DFT results

1. Na3ZnF6 (C2/m): HSE06 theoretical band gap 0.00 eV
2. FeGa (P6/mmm): vdW-DF-cx theoretical band gap 0.00 eV
3. BaPbSe2 (R-3m): optB88-vdW theoretical band gap 1.64 eV
4. Cu₂Al₂SeS₃ (C2), uniaxial [010] strain of +2%: B3PW91 theoretical band gap 3.12 eV
5. LiGaSe2 (I-42d): B3LYP theoretical band gap 3.46 eV [observed: band gap 3.4 eV (powder, optical band gap)]
6. ZnHfN₂ (P3m1), +4.5% uniaxial deformation along [0001], cell otherwise fixed: GW (G₀W₀@r2SCAN) theoretical band gap 3.05 eV
7. cobalt(II) oxide (Cmc2₁): PBEsol+SOC theoretical band gap 0.00 eV
8. Li₂Sn₂BrCl₅ (P1): HSE06 theoretical band gap 4.53 eV
9. Mg₂LuAs₂ (P3̄m1): SOGGA theoretical band gap 0.00 eV
10. ZnWN₂ (P6₃mc): HSE06 (remark: doubtful) theoretical band gap 0.33 eV
11. SiGe (P3m1), (0001) biaxial strain, ε = +1.5%: M05-2X theoretical band gap 2.57 eV [observed: Si0.5Ge0.5 (alloy, amorphous): optical gap 1.45 eV (film, hydrogenated a-Si,Ge:H, about 50 at.% Ge, glow discharge, Tauc plot)]
12. HgZn₃S₂Te₂ (R3m): vdW-DF3-opt1 theoretical band gap 0.00 eV
13. CdI2-type tin diselenide, +2.25% shear, axes [112̄0] and [0001]: SCAN0 theoretical band gap 2.21 eV [observed: SnSe2 (P-3m1): band gap 1.0 eV (n-type)]
14. KRbMg₂P₂ (P4mm): N12-SX theoretical band gap 2.41 eV
15. Co₃Ag₂Al (C2/m): PBEsol theoretical band gap 0.00 eV
16. Cu2Co (P-3m1): HSE12 theoretical band gap 0.00 eV